Simulation summary

CoPtSi (P4/nmm); MACE-MPA-0 (machine-learned potential); E_form -0.5 eV per atom
lanthanum indate (LaInO3) (P63/mmc); vdW-DF3-opt1; mean atomic volume 16 Å3/atom [measured: LaInO3 (Pnma): volume 13.97 Å³/atom (295 K, diffraction)]
Al3As2CuSe2 (P-4m2); PBEsol; E_form -0.5 eV per atom
AuNi3Sn2 (P-3m1); HSE06; E_form -0.2 eV per atom
As4TaY4Zr3 (C2/m); PET-OMat-S (machine-learned potential); polycrystalline shear wave velocity 2.677 km s⁻¹; Debye temperature from elastic constants 317.5 K
La2Sc2Sn2N (I4/mmm); LDA; E_form -1.2 eV per atom
LiOsPbTa (F-43m); LDA; E_form 0.0 eV per atom
MgCuPd2 (P4/mmm); HSE06; compression modulus 123 GPa